DFT results

We ran DFT-PBEsol on a La substitutional (LaTi) (14-fold site) in omega-phase Ti (x_La = 5.56%) and found that its average DOS within approximately ±0.4 eV of the Fermi level is 1.251 states/eV per atom.
When Cl incorporated on the O sublattice (ClO) in InRuBa2O6 (No. 225) (on 1 of 18 sublattice sites) is calculated with DFT (r2SCAN) (remark: not the ground state), the net spin magnetization integrated over the cell is 8 μB and the largest single-site spin moment (m_max) is 1.732 μB.
When the (100) surface of Ca4Zn3In (I4/mmm) (10.4 Å film) is calculated with hybrid DFT (HSE06), the theoretical band gap Eg is 0.00 eV.
When HfSiS (No. 129) is calculated with PET-OMat-S (machine-learned potential), the mean atomic volume is 16.7 Å^3/atom. Experiment gives it a volume of 16.52 Å³/atom (diffraction).
When C incorporated on the N sublattice (CN) (next to 3 Mg, 1 Ti and 2 Zr) in TiZrMg2N4 (No. 10) (on 1 of 16 sublattice sites) is calculated with DFT (LDA) (remark: doubtful: it includes the strain energy of another functional's geometry), the substitution energy is 4.50 eV.
When the (100) facet of AlAu6Pd2 (No. 12) (film thickness 21.1 Å) is calculated with DFT (r2SCAN), the average DOS within approximately ±0.2 eV of the Fermi level is 0.305 states/eV per atom.
When a (10-11) film of Rb2HfCl6 (about 12 Å thick ({111} on the underlying cubic axes), with K for the outermost Rb) is calculated with DFT (r2SCAN) (remark: doubtful: the cells may differ in a second way, such as a distortion that only some of them made, so their differences needn't come from the stated change), the valence band maximum below the vacuum level is 7.61 eV.
When Sc3SiC (No. 221) is calculated with HISS, the average DOS within approximately ±0.4 eV of the Fermi level is 0.371 states/eV per atom.
We ran DFT-PBEsol on Cu5Au3 (No. 65) and found that its average DOS within approximately ±0.4 eV of the Fermi level is 0.280 states/eV per atom.
We ran r²SCAN+SOC on WHf5 (No. 65) and found that its formation energy from the elements is 0.10 eV atom⁻¹.
When the (100) facet of SnS (No. 129) (film thickness 10.4 Å) is calculated with HISS, the valence band maximum below the vacuum level is 4.64 eV. Experimentally, SnS (Pnma) has an ionisation energy of 4.71 eV (single crystal, (100) face, XPS valence band edge and secondary electron cutoff).
We ran WC on CdBeMgSe3 (No. 9) and found that its theoretical band gap Eg is 1.80 eV.
When SnPt3S4Se4 (P3m1) is calculated with r²SCAN+D3(BJ), the theoretical energy separation between the highest filled and lowest empty states is 0.159 eV.
We ran hybrid DFT (HSE06) on the (110) facet of Al5Ir4Ta (No. 123) (film thickness 8.3 Å) (remark: doubtful: it includes the strain energy of another functional's geometry) and found that its E_surf is 2.28 J m-2.
We ran DFT (r2SCAN) on SnAgSc (No. 186) and found that its average DOS within approximately ±0.2 eV of the Fermi level is 0.201 states/eV per atom.
We ran HLE16 on the (010) facet of Cu2O3 (No. 43) (film thickness 5.9 Å) and found that its theoretical minimum direct energy gap is 0.317 eV.